Within PBE0, Ba3SnTi2O9 (Cmmm) is found to have a theoretical band gap of 4.55 eV.

Pt$_{2}$Co$_{2}$SiSn$_{3}$ (#6) (on the lattice of Pt2Co2SiGe3) was studied in r2SCAN+rVV10, where its density of states within about 0.2 eV of the Fermi level equals 0.264 states/eV per atom.

Within DFT (r2SCAN), CdHgSTe (#156) (+1.6% biaxial strain in the (0001) plane) (remark: without LO-TO splitting) is found to have a highest zone-center phonon frequency of 252 cm-1.

TlNbGe2 (P63mc) was studied in DFT-PBE, where its density of states within about 0.2 eV of the Fermi level equals 0.484 states/eV per atom.

Al2ZrO5 (Cmcm) (+1.12% shear strain between [100] and [001]) was studied in DFT (r2SCAN), where its hole mass (harmonic mean over directions) equals 1.181 m_e, its energy relative to the unstrained cell equals 0.497 meV/atom and its shear stress equals 1.224 GPa.

YSc$_{2}$AlN$_{4}$ (#25) was studied in DFT (r2SCAN), where its volume equals 11.6 Å³/atom.

Cd2SnS2Se (Imm2) (on the lattice of Zn2SnS2Se) was studied in DFT-PBEsol, where its density of states within about 0.2 eV of the Fermi level equals 0.164 states/eV per atom.

Within DFT-PBEsol, Mg$_{2}$GeO$_{2}$Se$_{2}$ (#8) (-3% uniaxial strain along [010]) is found to have a mean electron effective mass of 0.28 m_e.

Sc$_{2}$InGaS$_{6}$ (#8) (+2% biaxial strain in the (001) plane) was studied in DFT-PBE, where its theoretical smallest direct gap equals 1.741 eV.

Within DFT-PBEsol, GeSi$_{5}$ (#6) (+2.4% shear strain between [010] and [001]) (remark: doubtful: the gap is so narrow that the bands may be inverted) is found to have a mean electron effective mass of 0.33 m_e.

GeBi$_{2}$Te$_{4}$ (#119) was studied in PET-OMAD-S (machine-learned potential), where its lowest optical phonon at the zone centre (negative if imaginary) equals -86.26 cm⁻¹.

Within DFT-PBE, HfTaSi2 (Pmmm) is found to have a volume of 16.7 Å³/atom.

In5Ga3Te8 (C2) was studied in DFT-PBEsol, where its volume equals 29.6 Å³/atom.

Within DFT-PBEsol, MoCrSi$_{2}$ (#4) (+0.8% biaxial strain in the (100) plane) is found to have a density of states within about 0.2 eV of the Fermi level of 0.909 states/eV per atom, an energy relative to the unstrained cell of 2.358 meV/atom and a mean in-plane stress, positive in tension of 3.433 GPa.

Within DFT-PBE, cubic CaRuO3 (Pm-3m) is found to have a density of 5.228 g/cm³, a mean distance to the nearest neighbour of 2.121 Å, a lattice constant a of 3.917 Å and a mean distance from the Ru site to its 6 nearest neighbours of 1.958 Å.

Within PET-OMat-S (machine-learned potential), KLuHf$_{2}$Se$_{6}$ (#38) is found to have a formation energy of -1.22 eV/atom.

TaW$_{3}$ (#40) was studied in optB88-vdW, where its volume equals 16.8 Å³/atom.

Within DFT (LDA), Y2GaInN4 (I-4m2) is found to have a theoretical smallest direct gap of 1.512 eV.

Within DFT-PBEsol, K$_{2}$MgH$_{4}$ (#139) (+1.2% biaxial strain in the (001) plane) is found to have an energy relative to the unstrained cell of 0.782 meV/atom and a mean in-plane stress, positive in tension of 0.667 GPa.

Within HSE06@PBE, Mo2SSe2Te (Pm) (-3% uniaxial strain along [010]) is found to have a theoretical band gap of 1.13 eV.

Within DFT (r2SCAN), In$_{6}$AlGaTe$_{8}$ (#38) is found to have a hole mass (harmonic mean over directions) of 0.373 m_e.

cubic cesium lead tribromide (-1% uniaxial strain along [110]) was studied in HSE06@PBE, where its theoretical smallest direct gap equals 1.953 eV.

Within r2SCAN+rVV10, 2H-tungsten(IV) selenide (#194) (-3% biaxial strain in the (0001) plane) is found to have a volume of 19.7 Å³/atom. In the lab, unstrained WSe2 (P63/mmc) shows a volume of 20.26 Å³/atom (diffraction).

YAlSe3 (R-3c) was studied in DFT-PBEsol, where its formation energy equals -1.19 eV/atom.